Computed values

1. Pb3S4 [Pbam]: DFT (PBEsol) volume per atom 25 A^3/atom
2. calcium carbonate [Imm2, no. 44]: HSE06 hybrid DFT volume per atom 12 A^3/atom [experiment: CaCO3 (R-3c): volume 12.27 Å³/atom (diffraction)]
3. RaAsH [R3m, no. 160]: DFT (PBEsol) volume per atom 27 A^3/atom
4. CoNiCu [P4mm, no. 99]: HISS volume per atom 12 A^3/atom
5. AgCo₇ [P4/mmm, no. 123]: SevenNet-l3i5 (machine-learned potential) volume per atom 12 A^3/atom
6. D022 VAl3 [I4/mmm], +1.6% uniaxial strain along [100]: MACE-MPA-0 (machine-learned potential) volume per atom 14 A^3/atom
7. wurtzite GaP [P63mc], +2.4% biaxial strain in the (10-10) plane: DFT (PBEsol) volume per atom 21 A^3/atom [experiment: unstrained GaP (F-43m): volume 20.24 Å³/atom (diffraction)]
8. CdMg3ZnS2Te3 [Cm], -0.8% biaxial strain in the (001) plane: DFT (PBEsol) volume per atom 28 A^3/atom
9. eta-Ti3N2 [R-3m], at 20 GPa: HSE12 volume per atom 10 A^3/atom
10. SrHgSn [P6₃mc, no. 186]: r2SCAN meta-GGA volume per atom 29 A^3/atom
11. Cd₃Cu [Pmm2, no. 25]: r2SCAN meta-GGA volume per atom 18 A^3/atom
12. ilmenite zinc metastannate: PET-OMat-S+D3(BJ) (machine-learned potential) volume per atom 12 A^3/atom